First-principles data

We ran PET-OMat-S (machine-learned potential) on ilmenite LiNbO3 (applied [1-100]–[11-20] shear of +4.5%) (remark: without LO-TO splitting) and found that its maximum zone-center phonon frequency (no LO-TO splitting) is 754 cm⁻¹. Measurements on unstrained LiNbO3 (R-3) find a highest zone-centre phonon of 738 cm⁻¹ (powder, Raman scattering).